DFT results

According to PBEsol+D3(BJ), hexagonal CdCsCO3F (space group P-6m2) has a volume per atom of 15.2 Å³/atom. At the PET-OMat-S (machine-learned potential) level, HfZrLiCuSn4 (space group Pmm2) shows a volume per atom of 20.5 Å³/atom. According to PET-OMAD-S (machine-learned potential), orthorhombic GaPd6Zr (space group Amm2) (+1.5% equibiaxial strain in (001)) has a volume per atom of 15.3 Å³/atom. According to r2SCAN meta-GGA, Pb2FeNbO6 (space group Fm-3m) (+0.8% uniaxial strain along [110]) (remark: not the ground state) has a volume per atom of 12.8 Å³/atom. At the PET-OMat-S (machine-learned potential) level, rhombohedral SnPb4Se3Te2 (space group R3m) (+0.75% equibiaxial strain in (11-20)) shows a volume per atom of 32.0 Å³/atom. According to LAK, L10-ordered FePd (remark: not the ground state) has a volume per atom of 14.8 Å³/atom. According to DFT (PBEsol), cubic Pt2TaMg (space group Fm-3m) has a volume per atom of 16.1 Å³/atom. According to r2SCAN meta-GGA, tetragonal Bi2O2Se (space group I4/mmm) (under uniaxial strain of -2.4% in the [100] direction) has a volume per atom of 18.5 Å³/atom. In the lab, unstrained Bi2O2Se (I4/mmm) shows a volume of 18.49 Å³/atom (diffraction).